At the r²SCAN level, monoclinic HgCd4S2Te2Se (No. 8) shows a mean distance from Se to its 4 nearest neighbours of 2.671 Å and a mean distance from Te to its 4 nearest neighbours of 2.814 Å.
At the r²SCAN level, substitutional Cd on the Tl site (Cd_Tl) (site 1 of 2) in monoclinic Tl2NaKBr4 (No. 10) (1 out of 8) shows a net spin moment of the cell of 0.998 μB and a largest spin moment on one atom of 0.324 μB.
At the MACE-MPA-0+D3(BJ) (machine-learned potential) level, ScSiSe3 (R-3) shows a formation energy of -1.11 eV per atom.
At the PBEsol level, the (10-10) surface of FeGa2Al6 (P-62m) (6.1 Å film) shows a magnetic moment of 0.12 μB per atom.
At the PBEsol level, Ag substituting for Ti in Ti2GaN (P63/mmc) (1 in 16) shows a substitution energy of 3.59 eV.
At the r²SCAN level, α-tungsten trioxide (No. 129) (remark: doubtful: two programs disagree under PBEsol) shows a mean distance to the nearest neighbour of 1.829 Å.
At the r²SCAN level, orthorhombic SnAu2SrS4 (No. 23) shows a hole mass (harmonic mean over directions) of 0.674 m_e, a shear modulus (Hill average) of 6.42 GPa, a Young's modulus (Hill average) of 17.88 GPa, a Poisson's ratio (Hill average) of 0.391, a longitudinal speed of sound in a polycrystal of 2.480 km/s and a transverse speed of sound in a polycrystal of 1.048 km/s.
According to HSE06, monoclinic Al3Pd7(1 1 0) surface (No. 12) (15.4 Å thick) (remark: doubtful: it includes the strain energy of another functional's geometry) has a surface energy of 1.66 J/m².
According to r2SCAN+rVV10, a 2D slab of monoclinic CrClBr2 (No. 12) (thickness 1 layer) has a magnetic moment of 0.75 μB per atom.
At the PBEsol level, orthorhombic ZnAu3Y3Mg2(0 1 0) surface (No. 38) (6.5 Å thick) shows a calculated band gap of 0.00 eV.
According to r²SCAN, a neutral missing Cd atom (V_Cd) in monoclinic ZnCdMgS3 (No. 8) (36-atom host supercell) has a net spin moment of the cell of 2 μB and a largest spin moment on one atom of 0.354 μB.
At the rVV10 level, S substituting for Se (site 3 of 8) in Zr2SnPtSe8 (P3m1) (1 in 32) shows a density of states within about 0.4 eV of the Fermi level of 0.183 states/eV per atom.
According to r²SCAN, rhombohedral AuCs5As2 (No. 166) has a formation energy of -0.55 eV per atom.
At the r2SCAN+D3(BJ)-ATM level, trigonal Ag3Pd2Mg4(10-10) surface (No. 164) (11.7 Å thick) shows a work function of 3.90 eV.
At the PBEsol level, substitutional Rh on the Mo site (Rh_Mo) in A15 trimolybdenum silicide (1 out of 24) shows a substitution energy of 0.76 eV.
At the WC level, orthorhombic iron monoboride (FeB) (No. 62) shows a density of states within about 0.2 eV of the Fermi level of 0.791 states/eV per atom, a spin polarisation near the Fermi level of -76.73 % and a largest spin moment on one atom of 1.160 μB. Measurements on it find an ordered moment of 1.1 μB (for Fe, 4 K, magnetisation).